First-principles data

At the LC-ωPBE level, In2AsBi (space group I-42d) shows an atomic volume of 30.6 Å^3/atom.
At the DFT-r2SCAN level, BaSnZnSb2 (space group Cmc21) shows an atomic volume of 31.8 Å^3/atom.
At the DFT-HSE06 level, Na2YBiO4 (space group P2/m) (under an applied pressure of 7.5 GPa) shows an atomic volume of 13.3 Å^3/atom.
According to r2SCAN+SOC, Ge5C (space group P-6m2) has an atomic volume of 19.1 Å^3/atom.
According to HISS, GaB2P3 (space group P3m1) has an atomic volume of 14.1 Å^3/atom.
At the AM05 level, CsCl-type cobalt monosilicide shows an atomic volume of 10.4 Å^3/atom.
According to DFT-PBEsol, Mo2PtRh (space group P4/mmm) has an atomic volume of 14.6 Å^3/atom.
At the DFT (LDA) level, cesium aluminum hydride (CsAlH4) (space group F-43m) shows an atomic volume of 18.2 Å^3/atom.
At the DFT-PBEsol level, NiCu2Sn2 (space group P-6m2) shows an atomic volume of 16.0 Å^3/atom.
According to SevenNet-0 (machine-learned potential), cuprous oxide (Cu2O) (space group P43212) has an atomic volume of 12.7 Å^3/atom. As measured, Cu2O (Pn-3m) has a volume of 12.97 Å³/atom (diffraction).
According to DFT-PBEsol, ZnTa3B8 (space group P6/mmm) has an atomic volume of 9.1 Å^3/atom.
At the r2SCAN+D3(BJ)-ATM level, Hf2S3Se (space group Pm) (-1.5% isotropic strain within the (100) plane) shows an atomic volume of 22.8 Å^3/atom.
At the DFT-HSE06 level, lead fluoride (PbF2) (space group Fm-3m) shows an atomic volume of 17.6 Å^3/atom. Experiment gives PbF2 (Fm-3m) a volume of 18.02 Å³/atom (diffraction).
According to rigid-ion Morse (force field), zinc germanate (Zn2GeO4) (space group Imma) has an atomic volume of 10.2 Å^3/atom. As measured, Zn2GeO4 (R-3) has a volume of 13.41 Å³/atom (diffraction).
At the BEEF-vdW level, tin diselenide (SnSe2) (space group R-3m) shows an atomic volume of 30.2 Å^3/atom. In the lab, SnSe2 (P-3m1) shows a volume of 25.73 Å³/atom (diffraction).
According to DFT (LDA), SnGeSe4 (space group C2/m) has an atomic volume of 23.1 Å^3/atom.
At the DFT-r2SCAN level, tungsten (W) (+1% strain applied along the [111] axis) shows an atomic volume of 16.0 Å^3/atom. In experiments on unstrained W (Im-3m), the volume is 15.85 Å³/atom (diffraction).
According to DFT-r2SCAN, Fr2K2OBr2 (space group I4/mmm) has an atomic volume of 37.1 Å^3/atom.
At the BEEF-vdW level, ScRh2Cu (space group P4/mmm) shows an atomic volume of 15.0 Å^3/atom.
At the HSE12 level, anti-ThCr2Si2-type Gd2BiO2 shows an atomic volume of 20.9 Å^3/atom.
According to DFT (LDA), CrB-type yttrium monosilicide has an atomic volume of 20.6 Å^3/atom.
According to SevenNet-l3i5 (machine-learned potential), Mg2NiN2 (space group Fmmm) has an atomic volume of 11.6 Å^3/atom.
According to DFT-PBEsol, Y4Ga3Si (space group Cm) (remark: doubtful: it relaxed to a cell whose proportions differ from the given one's by over 8%) has an atomic volume of 22.6 Å^3/atom.
At the DFT-PBEsol level, Ta2NbGeSi5 (space group C2) shows an atomic volume of 14.6 Å^3/atom.
At the DFT (LDA) level, nickel digermanide (NiGe2) (space group Pnnm) shows an atomic volume of 14.9 Å^3/atom.
At the PET-MAD-S 1.6 (machine-learned potential) level, InGaTe2 (space group R-3m) shows an atomic volume of 27.7 Å^3/atom.
According to DFT (LDA), TiSTe (space group P-3m1) has an atomic volume of 20.6 Å^3/atom.
According to PET-OMat-S (machine-learned potential), Ba4Mg2PtAuSn4 (space group Imm2) has an atomic volume of 33.6 Å^3/atom.
According to DFT-HSE06, LaB2C2 (space group I4/mcm) has an atomic volume of 11.5 Å^3/atom. Measurements on LaB2C2 (P4/mbm) find a volume of 11.55 Å³/atom (diffraction).
According to MS2, B3As2Sb (space group I-4m2) has an atomic volume of 14.9 Å^3/atom.
At the DFT-r2SCAN level, BaSr2CaS4 (space group P2/m) shows an atomic volume of 27.9 Å^3/atom.
According to DFT-HSE06, Ca3GeO (space group Imma) (+1.5% isotropic strain within the (001) plane) has an atomic volume of 21.5 Å^3/atom. Experimentally, unstrained Ca3GeO (Pm-3m) has a volume of 21.14 Å³/atom (diffraction).